Computed values

CeCu2Si2 in I4/mmm was studied in MACE-MPA-0 (machine-learned potential), where its volume equals 16.5 Å3/atom. Experimentally, CeCu2Si2 (I4/mmm) has a volume of 16.59 Å³/atom (198 K, diffraction). Within DFT-r2SCAN, the Co-Pt-Pd-Cu compound CoPtPdCu in P4mm, tetragonal (FM configuration) is found to have a volume of 13.3 Å3/atom. the silver germanide Ag₂Ge₃ in P6₃/mmc, hexagonal was studied in MS-PBEl, where its volume equals 19.7 Å3/atom. WMoAs₂Br₂ in P3m1, trigonal (biaxial ε_∥ = +1%, (0001) plane) was studied in r2SCAN+D3(BJ), where its volume equals 20.8 Å3/atom.